Ag1 Cu1 Pd4 Sc6 (space group I4/mmm, No. 139) by PET-MAD-S 1.6 (machine-learned potential) → G$_{Hill}$ 39.05 GPa, Young's modulus (Voigt–Reuss–Hill average) 103.0 GPa, Γ-point frequency of the computational cell's topmost phonon branch 233.0 cm^-1, mixing enthalpy with respect to P4/mmm Sc$_{3}$Pd$_{2}$Cu and P4/mmm Sc$_{3}$Pd$_{2}$Ag 7.333 meV atom⁻¹, Poisson's ratio ν$_{H}$ in the Hill approximation 0.318, polycrystalline longitudinal sound velocity 4.702 km s⁻¹
C12 Mg7 Na1 (space group P$\bar{1}$, No. 2), far pair by r²SCAN → shortest Na–Na distance 4.899 angstrom
K2 Mg2 O7 Si2 (space group P$\bar{3}$1m, No. 162), (10$\bar{1}$0) surface plane, 8.8 Å film by GGA-PBEsol → theoretical direct band gap 3.536 eV
Ag1 Ca2 Sn4 Zn3 (space group P$\bar{4}$m2, No. 115), neutral zinc on the tin site (Zn$_\text{Sn}$) (site 1 of 3), 30-atom cell, from the pure elements by GGA-PBEsol (remark: doubtful: it relaxed to a cell whose proportions differ from the given one's by over 8%) → energy of formation 0.02 eV
ordered ZnSn$_{0.5}$Si$_{0.25}$Ge$_{0.25}$N$_{2}$ (space group Pm, No. 6) by PET-OMAD-S (machine-learned potential) → formation enthalpy -0.34 eV atom⁻¹
V3 W1 (space group P4/mmm, No. 123), tungsten-site molybdenum (Mo$_\text{W}$), 1 in 8 by r²SCAN → lattice parameter along the a axis 4.282 angstrom, unit cell dimension c 3.032 angstrom, mean distance between the dopant and its 8 nearest neighbours 2.613 angstrom, change in average atomic volume -0.101 %
Ga1 Nb1 (space group I4$_{1}$/amd, No. 141), (110) surface plane, 7.7 Å film by r²SCAN → ⟨d$_{NN}$⟩ 2.536 angstrom, distance between the top and bottom atomic planes of the slab 6.561 angstrom, shortest nearest-neighbor distance 2.421 angstrom
Ba2 Bi1 Lu1 O6 (space group C2/m, No. 12), neutral barium vacancy (V$_\text{Ba}$), 30-atom cell by optPBE-vdW → total magnetic moment per cell 1.999 μB, maximum local spin moment 0.155 μB
Nb1 Rh8 (space group I4/mmm, No. 139), (110) surface plane, 11.4 Å film by HISS → theoretical E$_{gap}$ 0.00 eV
Al2 Cu4 Ti1 Zn1 (space group P4/mmm, No. 123), neutral aluminum vacancy (V$_\text{Al}$) (next to 8 Cu and 4 Ti), 32-atom cell by vdW-DF2 → DOS within ~0.4 eV of E$_{F}$ 0.485 states/eV per atom
ordered W$_{0.5}$Mo$_{0.5}$SSe (space group Pmc2$_{1}$, No. 26), 2D sheet, 2 layers by r²SCAN+D3(BJ) (remark: doubtful) → electron effective mass 0.64 m0
Sc4InSnC2 (space group P-6m2) by SevenNet-0 (machine-learned potential) → G$_{Hill}$ 32.73 GPa, Young's modulus (Voigt–Reuss–Hill average) 87.59 GPa, elastic stiffness c11 133.3 GPa, elastic stiffness c12 63.88 GPa, elastic stiffness c13 66.12 GPa, elastic stiffness c33 154.2 GPa
Al4 Si1 Sr2 Zn3 (space group P$\bar{4}$m2, No. 115), neutral silicon self-interstitial (Si$_\text{i}$), 30-atom cell, from the pure elements by GGA-PBEsol → energy of formation 2.56 eV
Ba2Ga2O5 (space group C2/m) by LDA (remark: doubtful: it includes the strain energy of another functional's geometry) → formation enthalpy -2.49 eV atom⁻¹
Ag2 Bi1 Sn1 Te4 (space group P2/m, No. 10), bismuth-site tungsten (W$_\text{Bi}$), 1 in 4 by OFR2 (remark: doubtful: a missing or small moment may come from starting with too little spin, or none) → DOS within ~0.4 eV of E$_{F}$ 0.343 states/eV per atom
Ba3Ga2Al3 (space group P63/mmc), Cu substituting for Ga, 1 in 8 by GGA-PBEsol → DOS within ~0.4 eV of E$_{F}$ 0.484 states/eV per atom
Ag1 Au1 Sb1 (space group F$\bar{4}$3m, No. 216) by PET-MAD-S 1.6 (machine-learned potential) → lowest optical-branch frequency at the BZ center (negative for an imaginary mode) 100.7 cm^-1
C3 Lu2 N6 (space group R32, No. 155) by r²SCAN+rVV10 (remark: doubtful: it includes the strain energy of another functional's geometry) → formation enthalpy -0.94 eV atom⁻¹
Cd1 I2 (space group R$\bar{3}$m, No. 166) by r²SCAN+D3(BJ) → average volume per atom 36.2 Å3/atom [measured: volume 35.47 Å³/atom (diffraction)]
Ag3 Li1 O6 Ru2 (space group C2/m, No. 12), ruthenium-site niobium (Nb$_\text{Ru}$), 1 in 6 by HSE12s → total magnetic moment per cell 9 μB, maximum local spin moment 1.414 μB
Ti2ZrMoTe8 (space group P2/m), sheet, 2 layers by rVV10 (remark: not the ground state; doubtful) → spin polarization P close to the Fermi level 4.02 %
Ba5AgZn4 (space group P4/mmm), (101) surface, 11.8 Å film by BEEF-vdW → work function Φ 2.93 eV
ordered In$_{0.25}$Ga$_{0.375}$Al$_{0.375}$N (space group Cm, No. 8), neutral nitrogen vacancy (V$_\text{N}$) (site 4 of 8), 32-atom cell by r²SCAN+D4 (remark: doubtful: the moment doesn't fit the electron count, so bands are partly filled on this k-mesh) → total magnetic moment per cell 0.625 μB, maximum local spin moment 0.041 μB
Ag3 Nb1 (space group Fm$\bar{3}$m, No. 225) by PET-OMAD-S (machine-learned potential) → average volume per atom 16.8 Å3/atom